Calculated properties

At the PET-OMAD-S+D3(BJ) (machine-learned potential) level, ZnGeN$_2$ (P3m1, #156) (+0.8% biaxial strain in the (10-10) plane) shows a volume of 11.4 Å³/atom. When unstrained ZnGeN2 (Pna21) is measured, the volume is 11.40 Å³/atom (diffraction).

At the DFT (PBE) level, LuAuGe (P6$_3$mc, #186) (-1% uniaxial strain along [0001]) shows a volume of 20.4 Å³/atom. Experimentally, unstrained LuAuGe (P63mc) has a volume of 19.68 Å³/atom (diffraction).

According to SevenNet-l3i5 (machine-learned potential), Na$_2$AgSbBr$_6$ (Fm-3m, #225) has a volume of 35.0 Å³/atom.

According to DFT (PBEsol), Cd$_2$AsI (P-6m2, #187) has a volume of 26.3 Å³/atom.

At the GFN1-xTB (tight binding) level, Ga3AlO6 (Cm) (-0.75% uniaxial strain along [001]) shows a volume of 11.1 Å³/atom.

According to CHGNet 0.3.0 (machine-learned potential), K$_2$SeOF$_4$ (Cmcm, #63) has a volume of 17.1 Å³/atom.

At the PBE+U level, Zn$_3$InMnO$_6$ (Cm, #8) shows a volume of 12.4 Å³/atom.

According to r2SCAN meta-GGA, SrPd$_2$As$_2$ (I4/mmm, #139) has a volume of 19.9 Å³/atom.